Q: What does MACE-MPA-0 (machine-learned potential) give for Al3V3N8 (P-6) (remark: without LO-TO splitting)?
A: The highest phonon wavenumber at q = 0 (without LO–TO splitting) is 791 cm-1.

Q: What does DFT (PBE) give for HfWSe5 (I4mm)?
A: The mean density of states in a window of roughly ±0.2 eV centred on EF is 0.587 states/eV per atom.

Task: estimate the PBEsol+D3 result for InAl5As6 (No. 157).
Answer: formation enthalpy -0.41 eV/atom

Task: estimate the HSE06@PBE result for a sheet of MoSSe (+1.5% uniaxial strain in its plane, at right angles to a shortest lattice vector, other dimensions held) (remark: doubtful).
Answer: valence band maximum below the vacuum level 6.21 eV

Task: estimate the vdW-DF result for InSc3AlN5 (No. 8).
Answer: calculated Eg 1.29 eV

Task: estimate the PBE+D3(BJ) result for LiGaCl4 (No. 12) (uniaxial strain ∥ [010]: +3%).
Answer: strain energy Es 3.282 meV atom⁻¹ and axial stress under uniaxial loading (tensile positive) 1.689 GPa

Q: What does DFT (PBEsol) give for L12 Ag3Au?
A: The mean density of states in a window of roughly ±0.2 eV centred on EF is 0.262 states/eV per atom and the avg. Fermi velocity vF is 10.76 10⁵ m/s.

Q: What does PBE+D3(BJ) give for Te-I (under +4.5% shear between [1-100] and [0001])?
A: The strain energy Es is 10.58 meV atom⁻¹ and the shear stress component is 2.440 GPa.

Task: estimate the rev-vdW-DF2 result for MgSnS2 (P4mm).
Answer: lowest zone-center optical phonon frequency (negative if imaginary) 68.09 cm-1

Task: estimate the DFT (PBE) result for Pb2SSe (No. 166) ((0001) plane strained biaxially by +1.5%).
Answer: calculated direct band gap 0.483 eV
In the lab, unstrained PbS0.5Se0.5 (alloy, Fm-3m) shows a band gap of 0.33 eV (300 K).

Task: estimate the rev-vdW-DF2 result for trigonal MnBi2Se4.
Answer: maximum spin magnetic moment on a single atom 4.239 Bohr magnetons
When MnBi2Se4 (C2/m) is measured, the ordered moment is 3.45 μB (single crystal, for Mn, 4.2 K, single-crystal neutron diffraction).

Q: What does DFT (PBEsol) give for PbTi2GeO6 (P4mm)?
A: The V/N is 12.9 Å³ per atom.

Task: estimate the mBJ result for TiSi4C5 (R3m) (+1% biaxial strain in the (0001) plane).
Answer: calculated direct band gap 1.859 eV

Q: What does MACE-MPA-0 (machine-learned potential) give for Ba2SrNb3O9 (No. 164)?
A: The formation enthalpy is -2.91 eV/atom.

Task: estimate the DFT (PBEsol) result for Ga2BAs3 (No. 44) ((010) plane strained biaxially by -1%).
Answer: calculated Eg 0.39 eV

Q: What does HSE06 hybrid DFT give for InSc3Al2N6 (P3m1) (on the lattice of InGa3Al2N6)?
A: The calculated Eg is 3.14 eV.

Task: estimate the r2SCAN meta-GGA result for a two-dimensional structure of GeSnSe4.
Answer: valence band maximum below the vacuum level 6.00 eV

Q: What does DFT (PBE) give for GeSi3 (R3)?
A: The formation enthalpy is 0.02 eV/atom.

Task: estimate the PET-OMAD-S (machine-learned potential) result for InAl5N6 (No. 156) ((0001) plane strained biaxially by -1.6%).
Answer: V/N 11.0 Å³ per atom

Task: estimate the WC result for 2H-SiC (P63mc) (started as wurtzite) (remark: doubtful: it includes the strain energy of another functional's geometry).
Answer: energy relative to the P63mc (form 1) phase 3.06 meV atom⁻¹

Task: estimate the r²SCAN+D3(BJ) result for In4S3Te3 (No. 12).
Answer: formation enthalpy -0.51 eV/atom

Q: What does PET-MAD-S 1.6 (machine-learned potential) give for Zr4VC5 (No. 166) ((0001) plane strained biaxially by -1.5%)?
A: The strain energy Es is 8.414 meV atom⁻¹ and the mean biaxial stress (tension positive) is -7.400 GPa.

Q: What does DFT (PBEsol) give for TiO2-II ((010) plane strained biaxially by +1%)?
A: The V/N is 10.3 Å³ per atom.
When unstrained TiO2 (P42/mnm) is measured, the volume is 10.38 Å³/atom (diffraction).

Task: estimate the rev-vdW-DF2 result for WVSe2Te2 (P-6m2) (spins alternating (0001) planes).
Answer: a-axis length 3.438 angstrom, c-axis lattice parameter 13.19 angstrom, density ρ 7.968 g/cc and nearest-neighbor distance averaged over all atoms 2.623 angstrom